First-principles data

Q: What does r2SCAN give for VFe4Co (space group P4/mmm)?
A: The C_abs/V of a small sphere in water (400–700 nm) is 11 μm²/μm³ and the C_abs/V of a small sphere in water (700–1350 nm) is 5.1 μm²/μm³.

As measured, V2O3 (R-3c) has a volume of 9.86 Å³/atom (diffraction).
Q: What does r2SCAN+U give for vanadium sesquioxide (space group P-1)?
A: The atomic volume is 10.7 Å^3/atom.

Task: estimate the r2SCAN result for La2NiGa7 (space group I41md).
Answer: mean imaginary part of the interband dielectric function from 800 to 2500 nm 48

Q: What does r2SCAN+rVV10 shifted to the HSE06 gap give for bulk Janus 2H-molybdenum sulfide selenide?
A: The theoretical onset–gap separation (E_onset − E_gap) is 0.60 eV, the direct-transition absorption onset at α = 10 × 10⁴ cm⁻¹ is 2.08 eV and the photovoltaic efficiency limit of a 0.5 μm film from direct optical transitions is 14.8 %.

Task: estimate the r2SCAN+rVV10 result for RbSeS2 (space group P1).
Answer: energy above the convex hull 61 meV/atom, cohesion energy 3.00 eV/atom and ρ 3.20 g cm⁻³

Task: estimate the r2SCAN result for Ta3PdCu (space group I4mm).
Answer: ΔHf -0.16 eV/atom

Q: What does r2SCAN+rVV10 give for NbNiTe2 (space group P21/c)?
A: The electron occupation of the 3d subshell per nickel atom is 8.9, the nickel 3d band centre (filled states only, Fermi level at zero) is -2.20 eV, the electron occupation of the 4d subshell per niobium atom is 4.4, the niobium 4d band centre (filled states only, Fermi level at zero) is -2.70 eV, the electron occupation of the 5s subshell per tellurium atom is 1.8 and the tellurium 5s band centre (filled states only, Fermi level at zero) is -11.75 eV.

Task: estimate the r2SCAN result for Ba2Zr7O16 (space group R-3).
Answer: Vzz(Ba) -10.7 ×10²¹ V/m², ηQ(Ba) 0.00, Ba NQCC (absolute value) 61.0 MHz and highest pure quadrupole resonance frequency of barium 30.5 MHz